MS-PBEl gives In2AlSe4 (P-421m) a near-Fermi-level density of states (DOS, window half-width ≈ 0.4 eV) of 0.310 states/eV per atom and an energy relative to the ordered I-42m structure of 49.97 meV per atom.

DFT-PBEsol gives PbSn5Se6 (C2/m) an average volume per atom of 26.6 Å³/atom.

DFT-PBEsol predicts that TiPt3Zn2 (P4/mmm) has an enthalpy of formation of -0.71 eV atom⁻¹.

DFT-r2SCAN predicts that PdCuSbSeS (Cmc21) has a calculated density of 6.625 g/cm³, a mean nearest-neighbor separation of 2.386 Å, a unit-cell parameter a of 3.958 Å, a lattice parameter b of 16.39 Å, a c of 6.222 Å and an average Sb-site bond length (4 nearest neighbors) of 2.588 Å.

PET-MAD-S 1.6 (machine-learned potential) predicts that Zr6MoWN12 (Cm) (+1% axial strain in the [010] direction) has an E_strain of 1.317 meV per atom and an applied uniaxial stress (σ > 0 for tension) of 3.352 GPa.

PET-OMAD-S (machine-learned potential) predicts that In2Al4AsPSb4 (Cm) has an average volume per atom of 28.1 Å³/atom.

revTPSS gives YRu3AlSb (P-6m2) (remark: doubtful) a near-Fermi-level density of states (DOS, window half-width ≈ 0.2 eV) of 0.886 states/eV per atom.

v2-sregTM gives ordered Ge0.75Si0.25C (Pm) a near-Fermi-level density of states (DOS, window half-width ≈ 0.2 eV) of 0.213 states/eV per atom.

DFT (LDA) predicts that ZnCN2 (P63/mmc) (remark: doubtful) has a directional harmonic mean hole mass ⟨1/m_h*⟩⁻¹ of 1.043 m0.

DFT-r2SCAN predicts that LaPtGaN (P4/nmm) has an enthalpy of formation of -1.18 eV atom⁻¹.

PET-OMAD-S (machine-learned potential) predicts that Sc4BAs2 (I4/mmm) has an enthalpy of formation of -0.86 eV atom⁻¹.

PET-MAD-S 1.6+D3(BJ) (machine-learned potential) predicts that cinnabar-type HgSe has a lowest optical-branch frequency at the BZ center (negative for an imaginary mode) of 32.36 cm⁻¹.

DFT-PBEsol gives In4GaAs4P (R3m) an enthalpy of formation of -0.18 eV atom⁻¹.

DFT-PBEsol predicts that ordered Ga0.2Al0.8N (I-4) has an average volume per atom of 10.7 Å³/atom.

DFT-PBEsol predicts that Li3NpS4 (C2/c) has a Voigt–Reuss–Hill shear modulus of 24.30 GPa, a Hill-averaged Young's modulus of 61.33 GPa, a highest zone-center phonon frequency of the computed cell of 349.5 cm⁻¹, a largest atomic spin magnetic moment of 2.181 Bohr magnetons, an energy relative to the ordered Fmmm structure of -8.866 meV per atom and a Poisson's ratio (Voigt–Reuss–Hill average) of 0.262.

TASK gives Mn5Ni (Pmmm) a calculated electronic band gap of 0.00 eV.

AM05 predicts that wurtzite ZnS (P63mc) ((11-20)-plane biaxial strain: +3%) has a lowest optical-branch frequency at the BZ center (negative for an imaginary mode) of 75.87 cm⁻¹.

PET-OMat-S (machine-learned potential) gives Mo3Ru4Ti (I4/mmm) a lowest optical-branch frequency at the BZ center (negative for an imaginary mode) of 82.32 cm⁻¹.

DFT-PBEsol gives Cs2Hg2Br2I3Cl (Pm) (+1.6% uniaxial strain along [001]) an electron band mass of 0.56 m0.

SevenNet-l3i5 (machine-learned potential) predicts that RbLi2SbCl6 (R-3) has an enthalpy of formation of -1.52 eV atom⁻¹.

DFT-HSE06 gives K5AgO2Se (P4/mmm) (+2% uniaxial strain along [001]) a calculated electronic band gap of 2.74 eV.

DFT-r2SCAN gives SrHfS3 (I4/mcm) an electron band mass of 0.37 m0.

DFT-r2SCAN predicts that CoPtRh3Al3 (P4mm) has an average volume per atom of 13.1 Å³/atom.

DFT-PBEsol predicts that ScBiS3 (R3c) ((0001)-plane biaxial strain: -2%) (remark: doubtful: two programs disagree under PBEsol) has a directional harmonic mean hole mass ⟨1/m_h*⟩⁻¹ of 0.825 m0.

BEEF-vdW predicts that BeHg3TeS3 (Amm2) has an average volume per atom of 26.4 Å³/atom.

HSE06+BSE predicts that CS2 (P42/mnm) (at 1.5 GPa) has a binding energy of the lowest zero-momentum exciton of 1.469 eV and a photon energy of the first optically allowed exciton resonance of 2.055 eV.

DFT-r2SCAN predicts that CaCuSb (P63/mmc) has an enthalpy of formation of -0.79 eV atom⁻¹.

PET-MAD-S 1.6 (machine-learned potential) predicts that ZrTi2MoN4 (R3m) has a lowest optical-branch frequency at the BZ center (negative for an imaginary mode) of 66.96 cm⁻¹.

SCAN gives VW3Se7Te (P3m1) a magnetic moment of 0.08 Bohr magnetons per atom.

DFT-r2SCAN gives Te (Pm-3m) an average volume per atom of 32.4 Å³/atom. Measurements on Te (P3121) find a volume of 33.99 Å³/atom (diffraction).

r²SCAN0 predicts that Ge2SSe3 (Cm) has a calculated electronic band gap of 2.99 eV.

MS-B86bl gives ordered TaAs0.5P0.5 (Imm2) (Imm2 chemical order, 33% hetero-pairs) (remark: doubtful: it includes the strain energy of another functional's geometry) an enthalpy of formation of -0.72 eV atom⁻¹.